ordered CdPbSb0.5P0.5As [No. 1] was studied in PET-OMAD-S (machine-learned potential), where its lowest optical-branch frequency at the BZ center (negative for an imaginary mode) equals 23.86 cm⁻¹.

TaMnIr6 [No. 123] was studied in MACE-MPA-0 (machine-learned potential), where its lowest optical-branch frequency at the BZ center (negative for an imaginary mode) equals 102.4 cm⁻¹.

NbIr3Al2 [No. 123] was studied in GGA-PBEsol, where its lowest optical-branch frequency at the BZ center (negative for an imaginary mode) equals 94.89 cm⁻¹.

Within GGA-PBEsol, PdAg2S [No. 63] is found to have a lowest optical-branch frequency at the BZ center (negative for an imaginary mode) of 36.81 cm⁻¹.

C18H10Cl2 [No. 2] (at 6 GPa) was studied in r2SCAN+D3(BJ), where its lowest optical-branch frequency at the BZ center (negative for an imaginary mode) equals 33.72 cm⁻¹.

Within GGA-PBEsol, Ag2SnTiTe4 [No. 42] is found to have a lowest optical-branch frequency at the BZ center (negative for an imaginary mode) of 18.92 cm⁻¹.

Mo4Al3 [No. 69] was studied in MACE-MPA-0 (machine-learned potential), where its lowest optical-branch frequency at the BZ center (negative for an imaginary mode) equals 44.66 cm⁻¹.

BaSc2S4O12 [No. 2] was studied in MACE-MPA-0 (machine-learned potential), where its lowest optical-branch frequency at the BZ center (negative for an imaginary mode) equals 48.33 cm⁻¹.

As measured, GeO2 (P42/mnm) has an electronic permittivity of 4.4 (along c). As measured, GeO2 (amorphous) has a refractive index of 1.607 (at 589 nm). As measured, GeO2 (hexagonal, P3121) has a size of the birefringence of 0.04. α-cristobalite GeO2 was studied in GGA-PBEsol, where its lowest optical-branch frequency at the BZ center (negative for an imaginary mode) equals 71.44 cm⁻¹, its one-third of the trace of the high-frequency dielectric tensor equals 2.959, its isotropically averaged refractive index n(λ → ∞) equals 1.720 and its optical birefringence (extraordinary minus ordinary) equals -0.008.

Within GGA-PBEsol, Li2CdTl [F-43m] is found to have a lowest optical-branch frequency at the BZ center (negative for an imaginary mode) of 109.3 cm⁻¹.

Within HSE06 hybrid DFT, La3RhS2 [No. 139] is found to have a lowest optical-branch frequency at the BZ center (negative for an imaginary mode) of 55.79 cm⁻¹.

Within PET-OMat-S (machine-learned potential), VPt8 [No. 139] is found to have a lowest optical-branch frequency at the BZ center (negative for an imaginary mode) of 88.73 cm⁻¹.

Within HSE06 hybrid DFT, Ta4Ni3 [No. 191] is found to have a lowest optical-branch frequency at the BZ center (negative for an imaginary mode) of 95.81 cm⁻¹.

Sc7Fe2Te2 [No. 44] was studied in PET-OMat-S (machine-learned potential), where its lowest optical-branch frequency at the BZ center (negative for an imaginary mode) equals 59.01 cm⁻¹.

Within PET-MAD-S 1.6 (machine-learned potential), Zn3Hg5Se4Te4 [P3m1] (Cm order with 50% unlike pairs) is found to have a lowest optical-branch frequency at the BZ center (negative for an imaginary mode) of 13.33 cm⁻¹.

CO2 [No. 136] (at 6 GPa) was studied in HSE06+D3, where its lowest optical-branch frequency at the BZ center (negative for an imaginary mode) equals 149.1 cm⁻¹.

Within PET-OMat-S (machine-learned potential), In5N2P2Sb [No. 119] is found to have a lowest optical-branch frequency at the BZ center (negative for an imaginary mode) of 35.85 cm⁻¹.

Within PET-OMAD-S (machine-learned potential), In6PSb5 [Pmm2] is found to have a lowest optical-branch frequency at the BZ center (negative for an imaginary mode) of 31.16 cm⁻¹.

Within MACE-MPA-0 (machine-learned potential), CuNbO3 [No. 148] is found to have a lowest optical-branch frequency at the BZ center (negative for an imaginary mode) of 70.66 cm⁻¹.

Within SevenNet-0+D3(BJ) (machine-learned potential), C5H7I2N5 [Pnma] (remark: doubtful: it relaxed to a cell whose proportions differ from the given one's by over 8%) is found to have a lowest optical-branch frequency at the BZ center (negative for an imaginary mode) of -46.38 cm⁻¹.

Within PET-OMat-S (machine-learned potential), HgPbZn8Se6Te4 [No. 5] is found to have a lowest optical-branch frequency at the BZ center (negative for an imaginary mode) of 17.74 cm⁻¹.

Within GGA-PBEsol, Ta3Pd [No. 223] is found to have a lowest optical-branch frequency at the BZ center (negative for an imaginary mode) of 84.74 cm⁻¹.

Within PET-OMat-S (machine-learned potential), Ba2P2O5 [No. 123] is found to have a lowest optical-branch frequency at the BZ center (negative for an imaginary mode) of -675.0 cm⁻¹.

Y2PtPd3 [No. 166] was studied in MACE-MPA-0 (machine-learned potential), where its lowest optical-branch frequency at the BZ center (negative for an imaginary mode) equals 29.34 cm⁻¹.